At the r2SCAN meta-GGA level, EuInN in No. 129 shows a K_0 of 80 GPa. According to r2SCAN meta-GGA, hexagonal iron germanide has a K_0 of 116 GPa. In experiments on it, the bulk modulus is 135 GPa (hexagonal kagome parent cell, single crystal, high-pressure single-crystal XRD).